WMoSi2 (space group P4mm), (110) surface, 13.4 Å film
functional: DFT-HSE06
calculated Eg: 0.00 eV

intermetallic BaGaAl (space group P4/nmm), (1 0 0) facet, 11.1 Å thick layer
functional: N12-SX
calculated Eg: 0.00 eV

intermetallic Rh₅Co (space group P3̄m1), (101̄0) facet, 4.6 Å thick layer
functional: DFT-HSE06
calculated Eg: 0.00 eV

intermetallic CaAuIn (space group Pnma), (1 0 0) facet, 10.9 Å thick layer
functional: HSE12
calculated Eg: 0.00 eV

Cd₄SiGe₃P₄As₄ (space group P1)
functional: LAK
calculated Eg: 1.29 eV

rhodium cobalt phosphide (RhCoP) (space group P4/nmm), (1 0 0) facet, 19.2 Å thick layer
functional: DFT-r2SCAN
calculated Eg: 0.00 eV

HgIrCl6 (space group C2)
functional: rev-vdW-DF2
calculated Eg: 0.00 eV

intermetallic Zr₃Pd₅ (space group P4/mmm), (1 1 0) facet, 4.9 Å thick layer
functional: DFT-HSE06
calculated Eg: 0.00 eV

radium gallium bromide (RaGa₂Br₆) (space group R3), 2D sheet, layer count 4
functional: HSE06+D3(BJ)
calculated Eg: 4.10 eV

intermetallic MgTiIrPt (space group I4̄m2), (1 0 0) facet, 10.3 Å thick layer
functional: DFT-r2SCAN
calculated Eg: 0.00 eV

calcium platinum phosphide (CaPtP) (space group P6̄m2), (112̄0) facet, 4.0 Å thick layer
functional: DFT-PBEsol
calculated Eg: 0.00 eV

scandium cobalt phosphide (ScCoP) (space group Pnma), (0 1 0) facet, 9.3 Å thick layer
functional: vdW-DF-cx
calculated Eg: 0.00 eV

Ti₂CO (space group I4₁/amd)
functional: DFT-PBEsol
calculated Eg: 0.00 eV

InSiS₃ (space group C2/m), 2D sheet, layer count 2
functional: PBEsol+D3(BJ)
calculated Eg: 1.43 eV

intermetallic Ti₃MoIr (space group Cmcm), (0 0 1) facet, 8.8 Å thick layer
functional: DFT-r2SCAN
calculated Eg: 0.00 eV

Al₃Sb₂As (space group Cmcm)
functional: DFT-r2SCAN
calculated Eg: 0.00 eV

BeGeSb₂ (space group I4̄2d), (1 1 0) facet, 6.2 Å thick layer
functional: DFT-HSE06
remark: doubtful: the run may have ended in a false, metastable or unconverged electronic or spin state
calculated Eg: 0.00 eV

intermetallic Ir₂Rh (space group P4/mmm), (1 1 0) facet, 7.6 Å thick layer
functional: DFT-PBEsol
calculated Eg: 0.00 eV

Sc₄As₃S (space group Cmmm)
functional: rMS-RPBEl
calculated Eg: 0.00 eV

titanium zirconium tantalum selenide (TiZr₂TaSe₈) (space group P2/m)
functional: HSE06+D3(BJ)
calculated Eg: 0.00 eV

Ag3Cu2Al2 (space group R3m), (11-20) surface, 4.2 Å film
functional: DFT-PBEsol
calculated Eg: 0.00 eV

B₃PAsSb (space group Cm)
functional: DFT-PBEsol
calculated Eg: 0.56 eV

RhSb, (001) film, about 10 Å thick
functional: DFT-r2SCAN
calculated Eg: 0.00 eV

La3AuZn2 (space group P4/mmm), (110) surface, 10.5 Å film
functional: LDA (VWN)
calculated Eg: 0.00 eV

Ru₂GeSi (space group P2₁)
functional: DFT-PBEsol
remark: doubtful: the gap is so narrow that the bands may be crossed or inverted
calculated Eg: 0.14 eV
experiment: RuSi0.5Ge0.5 (alloy, P213): band gap 0.2 eV (electrical transport)

scandium gallium niobium oxide (ScGaNb₂O₈) (space group P1̄)
functional: DFT-r2SCAN
calculated Eg: 3.75 eV

intermetallic Ti₂VFe (space group P4/mmm)
functional: DFT-HSE06
calculated Eg: 0.00 eV

intermetallic VMo (space group Pm3̄m), (1 1 0) facet, 6.4 Å thick layer
functional: DFT-HSE06
calculated Eg: 0.00 eV

Ca₂Mg₂SiGe (space group Imma)
functional: DFT-HSE06
calculated Eg: 0.50 eV

TlOCl (space group Pmmn), sheet, 1 layer
functional: DFT (LDA)
calculated Eg: 1.14 eV

scandium carbide (Sc₃C) (space group R3̄m)
functional: DFT-PBEsol
calculated Eg: 0.00 eV

magnesium aluminum indium telluride (Mg₂Al₃InTe₈) (space group Pm)
functional: sX-LDA
calculated Eg: 1.26 eV